Calculated properties

We ran DFT-PBEsol on Al4Lu3Y (space group Im-3m) and found that its mean atomic volume is 21.3 Å³ per atom.

When LiMgAgTe2 (space group I-4m2) is calculated with DFT-PBEsol, the average electron effective mass is 0.13 m_0.

We ran DFT (r2SCAN) on TaCu3Se2Te2 (space group Cmm2) (remark: without LO-TO splitting) and found that its ω_max(Γ) is 275 cm-1.

When ZnRhHf4 (space group P4/mmm) (+2% biaxial strain in the (001) plane) is calculated with TM, the mean atomic volume is 19.0 Å³ per atom.

When sphalerite ZnSe (+1.8% shear strain between [110] and [001]) is calculated with DFT (LDA), the theoretical min. direct gap is 0.985 eV. When unstrained ZnSe (F-43m) is measured, the band gap is 2.58 eV (298 K).

When VO2(R) is calculated with AM05, the theoretical band gap E_g is 0.00 eV. In experiments on VO2 (monoclinic M1, P21/c), the optical gap is 0.6 eV (insulating phase).

We ran N12 on Sn2PbSe3 (space group P-3m1) and found that its mean atomic volume is 27.5 Å³ per atom.

When Ga4SrO7 (space group C2/c) (-0.8% uniaxial strain along [001]) is calculated with r2SCAN+D4, the mean atomic volume is 14.0 Å³ per atom. In experiments on unstrained Ga4SrO7 (C2/c), the volume is 14.11 Å³/atom (diffraction).

When GaAlCa2O5 (space group Cm) is calculated with LAK (remark: doubtful: it includes the strain energy of another functional's geometry), the E_f is -3.00 eV atom⁻¹.

When beta-HgS (space group F-43m) is calculated with PET-MAD-S 1.6+D3(BJ) (machine-learned potential) (remark: without LO-TO splitting), the ω_max(Γ) is 158 cm-1. Experiment gives HgS (F-43m) a highest zone-centre phonon of 177 cm⁻¹ (film, optical spectra).

When Li3SbSe2Te2 (space group Cmm2) is calculated with DFT (r2SCAN) (remark: without LO-TO splitting), the ω_max(Γ) is 357 cm-1.

When BiSnHgSb (space group I2_12_12_1) is calculated with DFT-PBEsol, the mean atomic volume is 35.9 Å³ per atom.

We ran optB86b-vdW on Mg3BeS2Te2 (space group R3m) (remark: doubtful: it includes the strain energy of another functional's geometry) and found that its E_f is -1.06 eV atom⁻¹.

We ran hybrid DFT (HSE06) on Fe3Ge (space group Pm-3m) (-3% uniaxial strain along [111]) and found that its lowest optical phonon frequency at Γ (imaginary shown as negative) is 193.2 cm-1.

We ran hybrid DFT (HSE06) on MoTiSi2C4 (space group P3m1) and found that its E_f is 0.11 eV atom⁻¹.

We ran rev-vdW-DF2 on ZnW2O4 (space group Fd-3m) and found that its electronic DOS in a window of about ±0.4 eV centered on the Fermi energy is 0.397 states/eV per atom.

We ran hybrid DFT (HSE06) on SnSi6C (space group Pm) (-1.5% biaxial strain in the (100) plane) and found that its strain energy per atom is 6.507 meV/atom and its average in-plane stress (σ_xx + σ_yy)/2 (tensile > 0) is -3.887 GPa.

We ran TASK on AgCuGe2N2O2 (space group Pm) and found that its theoretical band gap E_g is 1.66 eV.

When AgCs3Te (space group P6_3/m) is calculated with DFT (r2SCAN), the unit-cell parameter a is 10.05 Å, the c is 5.619 Å, the ρ is 4.282 g cm⁻³, the avg. NN distance r_NN is 3.447 Å, the shortest Cs–neighbor distance in the first coordination shell is 3.504 Å and the longest Cs–neighbour distance in the first coordination sphere is 3.936 Å.

When ZnAlLa2 (space group Cmmm) is calculated with hybrid DFT (HSE06), the theoretical band gap E_g is 0.00 eV.

We ran hybrid DFT (HSE06) on TaLiNa2S4 (space group P-42m) (+2% uniaxial strain along [100], other dimensions held) and found that its lowest optical phonon frequency at Γ (imaginary shown as negative) is 50.73 cm-1.

We ran DFT (r2SCAN) on TaLiO3 (space group C2/m) and found that its ρ is 6.538 g cm⁻³, its avg. NN distance r_NN is 1.896 Å, its unit-cell parameter a is 9.320 Å, its c is 6.159 Å and its average Li-site bond length (2 nearest neighbors) is 1.936 Å. Experiment gives TaLiO3 (trigonal, R3c) a density of 7.454 g/cm³ (298 K, X-ray density).

We ran DFT-PBEsol on ordered Ta0.5Nb0.5Co3Al2 (space group I4/mmm) (-1.5% biaxial strain in the (001) plane) and found that its theoretical band gap E_g is 0.00 eV.

When ordered K3Au2Br0.5Cl0.5 (space group I4/mmm) is calculated with DFT-PBEsol, the mean atomic volume is 28.9 Å³ per atom.

When Au3SF2 (space group Immm) (+0.8% uniaxial strain along [100]) is calculated with r2SCAN+D3(BJ)-ATM, the mean atomic volume is 16.8 Å³ per atom.

We ran MACE-MPA-0 (machine-learned potential) on BaAuNaTeSe (space group P2) (-2.4% uniaxial strain along [010]) and found that its mean atomic volume is 33.8 Å³ per atom.

We ran r2SCAN+D4 on LuLa3S4F4 (space group Imm2) and found that its directionally averaged hole effective mass (harmonic mean) is 0.562 m_0.

When Al5N2P3 (space group R3m) (-2.4% uniaxial strain along [11-20], other dimensions held) is calculated with PET-OMAD-S (machine-learned potential), the strain energy per atom is 4.613 meV/atom and the uniaxial stress (tension positive) is -3.926 GPa.

We ran PBEsol+DMFT on ε-TiO (+3% biaxial strain in the (0001) plane) and found that its maximum long-time d-shell magnetic moment in the paramagnetic phase is 0.058 Bohr magnetons, its maximum equal-time d-shell moment is 1.478 Bohr magnetons and its quasiparticle mass renormalization is 1.235.

We ran vdW-DF2 on LiNO3 (space group R-3c) and found that its E_f is -1.03 eV atom⁻¹. As measured, LiNO3 (R-3c) has a formation enthalpy of -115.35 kcal/mol (298 K).

When Sn2Pd (space group Fm-3m) is calculated with DFT (r2SCAN) (remark: without LO-TO splitting), the ω_max(Γ) is 139 cm-1.

We ran hybrid DFT (HSE06) on CdLiPTe4 (space group I-4) (-1.6% uniaxial strain along [110]) and found that its lowest optical phonon frequency at Γ (imaginary shown as negative) is 27.62 cm-1.